First-principles data

| Compound | Symmetry | System | measured | Theory | Result |
|---|---|---|---|---|---|
| monoclinic NbTe2 | - | - | - | MS-B86bl | N(E) within ~0.2 eV of E_F 0.401 states/eV per atom |
| Ta2TiSiC4 | P3m1, #156 | under biaxial strain of +2% in the (10-10) plane, other dimensions fixed | - | HSE06 | N(E) within ~0.2 eV of E_F 0.407 states/eV per atom; strain energy E_s 14.21 meV atom⁻¹; avg. in-plane stress (+ = tension) 8.604 GPa |
| WRu2Co | Pmm2, #25 | at the lattice parameters of NbRu2Co | - | HSE06 | N(E) within ~0.2 eV of E_F 0.471 states/eV per atom |
| In3BAs4 | R-3m, #166 | at p = 6 GPa | - | r2SCAN | N(E) within ~0.2 eV of E_F 0.429 states/eV per atom |
| ZnCu2Ag | P4/mmm, #123 | - | - | PBEsol | N(E) within ~0.2 eV of E_F 0.292 states/eV per atom; mean Fermi speed 10.12 10⁵ m/s; G_H 42.84 GPa; Young's modulus E in the Hill approximation 116.5 GPa; elastic modulus C11 168.7 GPa; elastic modulus C12 116.9 GPa |
| Mn2AlB2 MAB phase | Cmmm, #65 | +2.4% biaxial strain parallel to (100) | unstrained Mn2AlB2 (Cmmm): ordered moment 0.71 μB (for Mn, 1.6 K, neutron powder diffraction) | PBEsol | N(E) within ~0.2 eV of E_F 0.524 states/eV per atom; spin polarization near the Fermi level 44.83 %; largest single-site spin moment (m_max) 0.480 μB; strain energy E_s 11.06 meV atom⁻¹; avg. in-plane stress (+ = tension) 8.296 GPa |
| LaAgAuGa2 | P4/nmm, #129 | at the lattice parameters of LaRhAuGa2 | - | PBEsol | N(E) within ~0.2 eV of E_F 0.564 states/eV per atom |
| Nb2Mo5 | C2/m, #12 | - | - | optB88-vdW | N(E) within ~0.2 eV of E_F 0.529 states/eV per atom |
| rock salt CeN | - | - | - | LAK | N(E) within ~0.2 eV of E_F 1.228 states/eV per atom; mean Fermi speed 2.110 10⁵ m/s |
| Rh5InAl4 | P4/mmm | - | - | PBEsol | N(E) within ~0.2 eV of E_F 0.274 states/eV per atom |
| Au4Ag2Cd3 | C2/m | -1.6% biaxial strain in the (010) plane | - | HSE12s | N(E) within ~0.2 eV of E_F 0.255 states/eV per atom |
| Ta5Sb | Cmmm | - | - | LDA | N(E) within ~0.2 eV of E_F 0.748 states/eV per atom; energy difference ΔE with respect to the P2/m phase 2.80 meV atom⁻¹ |